## Ga3AlAs3Bi [Pm]
DFT-PBEsol results
cell volume per atom: 25 Å^3/atom

## MgZnSSe [P3m1]
DFT-r2SCAN results
computed lowest direct band-gap energy E_dir: 2.494 eV

## Ta2IrCo5 [Amm2, orthorhombic]
DFT-PBEsol results
unit-cell parameter a: 4.174 angstrom
unit cell dimension b: 5.227 angstrom
c: 8.964 angstrom
density: 14.41 g/cm3
nearest-neighbor distance averaged over all atoms: 2.493 angstrom

## ordered Zr0.8Ti0.2N [R-3m, rhombohedral], under biaxial strain of +1% in the (0001) plane
DFT-PBEsol results
N(E) within ~0.2 eV of EF: 0.350 states/eV per atom
strain energy: 3.272 meV per atom
mean in-plane normal stress in the tension-positive convention: 4.663 GPa

## K2OsI5Br [I4mm]
DFT-PBE results
formation enthalpy: -0.7 eV atom⁻¹

## InGa2P3 [Cm, monoclinic], [100] axis strained uniaxially by +0.75%
DFT-PBEsol results
longest Ga bond length in the first coordination shell: 2.405 angstrom
mean ε_trans: -0.188 %

## AuLi4 [R-3m, rhombohedral]
DFT-PBEsol results
N(E) within ~0.2 eV of EF: 0.392 states/eV per atom

## ZnO [F-43m]
SevenNet-l3i5+D3(BJ) (machine-learned potential) results
cell volume per atom: 12 Å^3/atom
experiment: ZnO (P63mc): volume = 11.90 Å³/atom (293 K, diffraction)

## B2 KBr
PET-OMat-S (machine-learned potential) results
cell volume per atom: 33 Å^3/atom
experiment: KBr (Fm-3m): volume = 35.69 Å³/atom (diffraction)

## YLuO3 [P3m1], +1.5% biaxial strain in the (0001) plane
DFT-PBE results
remark: without LO-TO splitting
ω_max(Γ): 483 cm⁻¹

## wurtzite CdS, at 4 GPa
DFT-PBEsol results
computed lowest direct band-gap energy E_dir: 1.206 eV
experiment: CdS (P63mc) at ambient pressure: band gap = 2.5 eV (298 K)

## V2S5 [P2/m], at 1.5 GPa
DFT-PBE results
density: 2.890 g/cm3
nearest-neighbor distance averaged over all atoms: 2.253 angstrom
minimum V–neighbor distance d_min: 2.195 angstrom
experiment: V2S5 (phase not stated) at ambient pressure: density = 3 g/cm³ (specific gravity)

## Pb2HfNbO6 [Pmm2, orthorhombic]
DFT-PBE results
N(E) within ~0.2 eV of EF: 0.360 states/eV per atom

## chalcopyrite AgGaTe2
DFT-r2SCAN results
harmonic mean of the directional hole effective masses: 0.160 m₀

## Fe9Pt2Ni [P4/mmm, tetragonal]
DFT-PBE results
formation enthalpy: 0.0 eV atom⁻¹

## MoReS3Se [P-6m2]
PBE+D3(BJ) results
cell volume per atom: 18 Å^3/atom

## CdAs2 [I4_122, tetragonal]
DFT-r2SCAN results
unit-cell parameter a: 8.053 angstrom
c: 4.711 angstrom
density: 5.703 g/cm3
nearest-neighbor distance averaged over all atoms: 2.537 angstrom
experiment: a = 7.954, c = 4.678 Å (tetragonal, 300 K), density = 5.88 g/cm³ (tetragonal)

## SnHgSeTe [Pm, monoclinic]
DFT-r2SCAN results
formation enthalpy: -0.2 eV atom⁻¹

## ordered Rb0.5Na0.5H [P4/mmm, tetragonal]
PET-OMAD-S (machine-learned potential) results
formation enthalpy: -0.1 eV atom⁻¹

## La2ScTaO7 [Cmmm, orthorhombic]
DFT-r2SCAN results
density: 6.518 g/cm3
nearest-neighbor distance averaged over all atoms: 2.138 angstrom
unit-cell parameter a: 7.404 angstrom
unit cell dimension b: 10.93 angstrom
c: 3.875 angstrom
⟨d⟩ from the Sc site to its 8 NNs: 2.454 angstrom

## Pb6SnS7 [R-3, rhombohedral], [11-20] axis strained uniaxially by -1%
DFT-PBEsol results
cell volume per atom: 25 Å^3/atom

## CrB-type CaSi [Cmcm, orthorhombic]
DFT (LDA) results
computed bandgap: 0.0 eV

## alpha-BiI
DFT (LDA) results
computed bandgap: 0.5 eV
experiment: band gap = 0.17 eV (roughly, a direct gap, at 80 K, by angle-resolved photoemission, on a single crystal)

## SnGeO2 [P21/m]
DFT (LDA) results
harmonic mean of the directional hole effective masses: 0.586 m₀